| formula | space group | system | experiment | theory | mean atomic volume [Å3/atom] |
|---|---|---|---|---|---|
| SrCu4Ag | F-43m | - | - | BLYP | 17.7 |
| Al$_{4}$GeO$_{8}$ | No. 12 | - | - | rigid-ion Morse (force field) | 9.6 |
| Ag$_{5}$Sr | No. 191 | - | volume 21.47 Å³/atom (diffraction) | PET-OMat-S (machine-learned potential) | 22.4 |
| Mg$_{2}$SeTe | No. 123 | - | - | PBEsol | 23.1 |
| CuAuLaCa | No. 38 | - | - | HSE06 | 26.1 |
| Al$_{3}$Ga$_{5}$Sb$_{4}$As$_{4}$ | No. 38 | +3% [100] uniaxial strain | - | r²SCAN | 26.3 |
| YSr$_{3}$O | No. 221 | - | - | TM | 31.6 |
| W5NbRh2 | P-4m2 | - | - | r²SCAN | 15.7 |
| SnGeSTe | No. 6 | biaxial ε$_{∥}$ = -0.5%, (100) plane | - | optB86b-vdW | 27.7 |
| GeSbSe3 | R-3 | - | - | LDA | 25.2 |
| NbLu$_{3}$O$_{7}$ | No. 63 | - | - | SevenNet-l3i5 (machine-learned potential) | 12.7 |
| Au3Al | R-3m | - | - | mBEEF | 16.8 |
| VFeP | P63/mmc | - | - | PET-OMat-S (machine-learned potential) | 11.3 |
| Cd3HgZn2S6 | P3m1 | - | - | PET-OMat-S (machine-learned potential) | 24.2 |
| TaIr | P4/mmm | - | TaIr (Pmma): volume 15.47 Å³/atom (diffraction) | MS2 | 15.6 |
| La2In3AgS8 | Imm2 | - | - | HISS | 25.6 |